## As2 Mg2 Sr1 in P-3m1
PBE+D3(BJ) results
electron band mass: 0.35 m_e

## N1 Zr1 in P6<sub>3</sub>/mmc, -1% biaxial strain in the (11-20) plane
DFT-PBEsol results
volume per atom: 11.6 Å³/atom
lab value: unstrained N1 Zr1 (Fm-3m): volume = 11.99 Å³/atom (diffraction)

## In5GaSe6, sheet, +1.5% biaxial strain in its plane
DFT-PBEsol results
electron band mass: 0.17 m_e

## Mo1 S1 Se1 in P-6m2, -0.5% uniaxial strain along [11-20]
HSEsol results
calculated energy band gap: 1.21 eV
lab value: Mo1 S1 Se1 (P3m1): optical gap = 1.68 eV (film, 1 layer, photoluminescence)

## C2 Si1 Ta1 in R3m
AM05 results
density of states within about 0.2 eV of the Fermi energy: 0.382 states/eV per atom
mean Fermi velocity ⟨v<sub>F</sub>⟩: 3.758 10⁵ m/s

## ordered CdS<sub>0.5</sub>Se<sub>0.5</sub> in Cm, Cm order with 56% unlike pairs
DFT (LDA) results
volume per atom: 25.9 Å³/atom

## HfVSe2Te2, sheet, -2% uniaxial strain along a shortest lattice vector
DFT-PBEsol results
density of states within about 0.2 eV of the Fermi energy: 0.505 states/eV per atom
spin polarization ratio near the Fermi energy: 62.78 %
highest spin moment of any atom: 1.421 μ_B

## O6 Si2 Ti1 in C222
DFT (LDA) results
calculated E<sub>g</sub>^dir: 4.265 eV

## In1 N4 Sc2 Y1 in I-4m2, +2.25% biaxial strain in the (001) plane
DFT-PBEsol results
a: 4.732 angstrom
c-axis length: 9.112 angstrom
density: 5.691 g/cm³
average nearest-neighbor distance: 2.235 angstrom
shortest N–neighbor distance in the first coordination shell: 2.185 angstrom
first-shell N bond distance (max.): 2.371 angstrom

## Gd1 Na1 O4 V1 in Pbcm
PBE+U results
volume per atom: 12.8 Å³/atom

## ordered Sn<sub>0.25</sub>Ge<sub>0.75</sub>Br<sub>2</sub> in P-6m2
DFT-PBE results
calculated energy band gap: 1.71 eV

## C4 Hf3 W3 Zr2 in P3m1
SevenNet-l3i5 (machine-learned potential) results
formation energy per atom: -0.22 eV atom⁻¹